spinel manganous ferrite (Fd-3m, #227)
functional: GGA-PBEsol
a-axis lattice constant: 8.313 angstrom
observed: a = 8.505 Å (jacobsite)

cervantite (antimony dioxide)
functional: optB88-vdW
calculated E_g: 2.03 eV
observed: band gap = 3.26 eV (powder, UV-vis absorption at room temperature)

cubic Laves phase Rh2Sm
functional: GGA-PBE
a-axis lattice constant: 7.611 angstrom
observed: a = 7.537 Å (powder X-ray diffraction at room temperature)

monoclinic CsSbSe2 (P2_1/c, #14)
functional: BLYP
calculated smallest direct band-gap energy E_g,dir: 1.23 eV

Fe2Ge3 (P-4c2)
functional: AM05
a-axis lattice constant: 5.459 angstrom
c: 8.815 angstrom
observed: a = 5.599, c = 8.953 Å (single crystal, 298 K, single-crystal X-ray diffraction)

carlinite (dithallium sulfide)
functional: vdW-DF3-opt2
ΔH_f: -0.36 eV per atom
observed: Tl2S (R-3): formation enthalpy = -97.1 kJ/mol (298 K)

half-Heusler HfCoSb (F-43m)
functional: vdW-DF2
a-axis lattice constant: 6.213 angstrom
observed: a = 6.04 Å

alpha-CdSO4 (Pmn21)
functional: vdW-DF-cx
ΔH_f: -1.42 eV per atom
observed: formation enthalpy = -933 kJ/mol (orthorhombic, 298 K)

Tl4Nb2S11 (P-1)
functional: GGA-PBEsol
V/N: 24.9 Å^3/atom
observed: volume = 25.44 Å³/atom (diffraction)

alpha-aluminum(III) oxide
functional: PBE0
B_0: 258 GPa
observed: bulk modulus = 252 GPa (corundum)

alpha-quartz GeO2 (P3121)
functional: r2SCAN+rVV10
V/N: 13.2 Å^3/atom
observed: volume = 13.53 Å³/atom (diffraction)

antifluorite sodium monosulfide
functional: vdW-DF-cx
V/N: 23.6 Å^3/atom
observed: volume = 23.39 Å³/atom (diffraction)